Computed values

Task: estimate the r²SCAN result for In₂S₂Te (Cc, no. 9).
Answer: electron effective mass 0.22 m_e

Task: estimate the r2SCAN+rVV10 result for SSnTe₇Zr₃ (P3m1, no. 156) (ε_biax = -1.2% in the (0001) plane).
Answer: volume 30.0 Å³/atom

Q: What does HISS give for Fe₇Pd intermetallic (R-3m, no. 166)?
A: The calculated band gap is 0.00 eV.

Q: What does r²SCAN give for MgGa2HfO6 (R3) (+1.2% uniaxial strain along [11-20])?
A: The calculated smallest direct gap is 4.387 eV.

Task: estimate the AM05+SOC result for Pd₄Ni intermetallic (C2/m, no. 12).
Answer: density of states within about 0.4 eV of the Fermi level 1.557 states/eV per atom, largest spin moment on one atom 0.880 μB and largest orbital moment on one atom, in size 0.080 μB

Q: What does HSE06+D3(BJ) give for S₂Si (P4₂/nmc, no. 137)?
A: The calculated band gap is 2.61 eV.

Task: estimate the HSE06 result for Cu3AsS4 (P-43m).
Answer: formation energy -0.28 eV/atom
Experiment gives Cu3AsS4 (enargite, Pmn21) a formation enthalpy of -179 kJ/mol (298.15 K).

Q: What does PBEsol give for BaAuO2 (C2/m)?
A: The volume is 17.6 Å³/atom.

Q: What does N12 give for the hafnium zirconium silicide HfZrSi (P4/nmm, no. 129) (same cell size and shape as HfTiSi)?
A: The density of states within about 0.2 eV of the Fermi level is 0.477 states/eV per atom.

Task: estimate the PET-OMat-S (machine-learned potential) result for Y₂PdAg intermetallic (P4/mmm, no. 123) (ε_biax = -1% in the (110) plane).
Answer: lowest optical phonon at the zone centre (negative if imaginary) 75.81 cm⁻¹

Task: estimate the PBEsol result for MgLaNi4 (F-43m).
Answer: density of states within about 0.2 eV of the Fermi level 0.985 states/eV per atom, Drude plasma energy (mean over directions) 3.350 eV and resistivity times mean free path, ρλ (mean over directions) 11.37 10⁻¹⁶ Ω m²

Task: estimate the PET-MAD-S 1.6 (machine-learned potential) result for As₂Ga₆InSb₅ (R3m, no. 160).
Answer: lowest optical phonon at the zone centre (negative if imaginary) 26.90 cm⁻¹

Task: estimate the r2SCAN+rVV10 result for the tin selenide SnSe₂ (R-3m, no. 166) (3 GPa).
Answer: volume 24.6 Å³/atom
As measured, SnSe2 (P-3m1) at ambient pressure has a volume of 25.73 Å³/atom (diffraction).

Task: estimate the vdW-DF-cx result for Ir₂InGa intermetallic (P4/mmm, no. 123).
Answer: density of states within about 0.2 eV of the Fermi level 0.337 states/eV per atom and mean Fermi velocity 7.178 10⁵ m/s

Q: What does HSE06 give for the lithium scandium tin oxide LiScSn₂O₆ (R3, no. 146)?
A: The calculated smallest direct gap is 4.459 eV.

Task: estimate the PBEsol result for MgS₂SeZn₂ (I-4m2, no. 119).
Answer: hole mass (harmonic mean over directions) 0.408 m_e, shear modulus (Hill average) 25.75 GPa, Young's modulus (Hill average) 68.43 GPa, elastic constant C11 110.6 GPa and elastic constant C12 33.60 GPa

Task: estimate the PBEsol+SOC result for Mn6SiGe2 (P-62m).
Answer: density of states within about 0.2 eV of the Fermi level 0.812 states/eV per atom, largest spin moment on one atom 2.916 μB and largest orbital moment on one atom, in size 0.018 μB

Q: What does EAM (force field) give for WNi₃ intermetallic (Pm-3n, no. 223)?
A: The bulk modulus is 187 GPa.

Task: estimate the r²SCAN result for the rubidium gold hafnium sulfide Rb₂Au₂HfS₄ (C222, no. 21) (remark: without LO-TO splitting).
Answer: highest zone-center phonon 358 cm-1

Q: What does HSE06 give for LiVCoAl intermetallic (F-43m, no. 216) (ε_biax = -1.2% in the (001) plane)?
A: The density is 5.268 g/cm³, the mean distance to the nearest neighbour is 2.451 Å, the shortest distance from Co to its first shell of neighbours is 2.451 Å, the longest distance from Co to its first shell of neighbours is 2.451 Å and the strain normal to the (001) plane is 0.911 %.

Q: What does r²SCAN give for the barium zirconium selenide BaZrSe₃ (Pm-3m, no. 221)?
A: The volume is 29.1 Å³/atom.

Q: What does r²SCAN give for Cs₃FO₄Te (P-43m, no. 215) (+3% biaxial strain in (111), no Poisson relaxation) (remark: without LO-TO splitting)?
A: The highest zone-center phonon is 782 cm-1.

Q: What does PBEsol give for In5N4P (R3m)?
A: The density of states within about 0.2 eV of the Fermi level is 0.062 states/eV per atom.

Task: estimate the r2SCAN+SOC result for Sn5Si2C (P3m1).
Answer: density of states within about 0.2 eV of the Fermi level 0.176 states/eV per atom

Q: What does PBEsol give for NaK2TlBr4 (Cmmm)?
A: The static dielectric constant is 10.8.

Task: estimate the HSE06 result for NSbTi₂ (P6₃/mmc, no. 194).
Answer: volume 14.2 Å³/atom

Q: What does PBEsol give for AlNbO4 (F-43m)?
A: The bulk modulus is 95 GPa.

Task: estimate the PET-OMAD-S (machine-learned potential) result for In2Ga2P3As (Cmm2).
Answer: volume 23.3 Å³/atom

Q: What does PBEsol give for the thallium gallium aluminum arsenide Tl₂Ga₂AlAs₅ (R3m, no. 160)?
A: The elastic constant C33 is 114.0 GPa, the elastic constant C44 is 26.66 GPa, the Poisson's ratio (Hill average) is 0.282, the longitudinal speed of sound in a polycrystal is 3.987 km/s, the transverse speed of sound in a polycrystal is 2.197 km/s and the elastic Debye temperature is 247.4 K.

Task: estimate the SevenNet-0 (machine-learned potential) result for In3Al2P2Sb3 (R3m) (+1.5% biaxial strain in the (0001) plane).
Answer: volume 30.4 Å³/atom

Q: What does optB86b-vdW give for WIr₅ intermetallic (Cmmm, no. 65)?
A: The density of states within about 0.2 eV of the Fermi level is 0.667 states/eV per atom.

Q: What does r²SCAN give for AsKO₅Zr (C2/c, no. 15) (remark: doubtful)?
A: The hole mass (harmonic mean over directions) is 0.787 m_e.